Simulation summary

Rb3BrI2 in P-3m1, No. 164; HSE; computed smallest direct gap: 4.759 eV
BaPbTe2 in R-3m, No. 166; GGA-PBEsol; computed smallest direct gap: 1.560 eV
RbCaSbCl6 in P312, No. 149; r2SCAN+D3(BJ); computed smallest direct gap: 3.897 eV
HgGaBr in P3m1, on the lattice of HgGaCl; HSE (remark: doubtful: the gap is so narrow that the bands may be crossed or inverted); computed smallest direct gap: 1.723 eV
Ba2ScBiO6 in R-3, No. 148, +1% biaxial strain in the (0001) plane; r²SCAN; computed smallest direct gap: 2.235 eV
lithium niobite in P6_3/mmc, No. 194, +2% uniaxial strain along [11-20]; MN12-SX; computed smallest direct gap: 2.303 eV
ordered Ga0.2Al0.8P in I-4, No. 82; HSE; computed smallest direct gap: 2.782 eV
BiSb3P4Se4 in P1, No. 1; HSE06+D3(BJ); computed smallest direct gap: 1.531 eV
KZnSO4F in C2/c, No. 15; evGW@r2SCAN; computed smallest direct gap: 8.335 eV
Cd6S5Se in P3m1, No. 156; HSE; computed smallest direct gap: 1.739 eV; hole mass (harmonic mean over directions): 0.463 m_e
Mg5ZnO6 in P-3m1, +2.25% biaxial strain in the (0001) plane, other dimensions held; revM11; computed smallest direct gap: 11.13 eV
Bi3InS6 in R3m, +4.5% biaxial strain in the (0001) plane; DD-RSH-CAM+SOC; computed smallest direct gap: 0.628 eV
AgHgAlTe3 in Cm, No. 8; r²SCAN; computed smallest direct gap: 0.499 eV
magnesium telluride in Fm-3m, No. 225, at 0.5 GPa; SCAN; computed smallest direct gap: 2.850 eV [measured: MgTe (F-43m) at ambient pressure: band gap 3.5 eV (quoted in the Experimental column of Table 1)]
BaPbSe2 in P4/mmm, No. 123; HSEsol; computed smallest direct gap: 1.500 eV
TaNO in I41md, +1.5% biaxial strain in the (001) plane, other dimensions held; GGA-PBEsol; computed smallest direct gap: 1.845 eV [measured: unstrained TaNO (C2/m): smallest direct gap 2.59 eV (powder, optical)]
HfZr2SiC4 in P3m1, No. 156, +0.75% biaxial strain in the (11-20) plane; DD-r2SCANH; computed smallest direct gap: 1.630 eV
K2Mg3PbP4 in C222, No. 21; r²SCAN; computed smallest direct gap: 0.944 eV
ordered CdBeS0.5Se1.5 in P3m1, No. 156; B3LYP; computed smallest direct gap: 2.475 eV
Zr2SSe2Te in Pm, +2.4% uniaxial strain along [001], other dimensions held; r2SCAN+D3(BJ) (remark: doubtful: the gap is so narrow that the bands may be crossed or inverted); computed smallest direct gap: 0.331 eV
Bi2GeO5 in Cmc2_1, No. 36, +3% biaxial strain in the (001) plane, other dimensions held; r2SCAN+rVV10; computed smallest direct gap: 3.088 eV [measured: Bi2GeO5 (orthorhombic, Cmc21): optical gap 3.35 eV (powder, nanostructure, from absorption edge near 370 nm, nanosheet microflowers, UV-vis diffuse reflectance)]
silicon monotelluride in Cmc2_1, No. 36, -3% biaxial strain in the (010) plane, other dimensions held; HSE06+D3(BJ); computed smallest direct gap: 1.111 eV; energy relative to the unstrained cell: 19.83 meV/atom; mean in-plane stress, positive in tension: -4.217 GPa
InGa6P7 in R3m, No. 160, +2% biaxial strain in the (0001) plane, other dimensions held; HSE; computed smallest direct gap: 1.834 eV; energy relative to the unstrained cell: 10.55 meV/atom; mean in-plane stress, positive in tension: 3.824 GPa
LaCuOSe in P4/nmm, on the lattice of LaCuOTe; r²SCAN; computed smallest direct gap: 1.415 eV [measured: unstrained LaCuOSe (ZrCuSiAs type, P4/nmm): band gap 2.8 eV]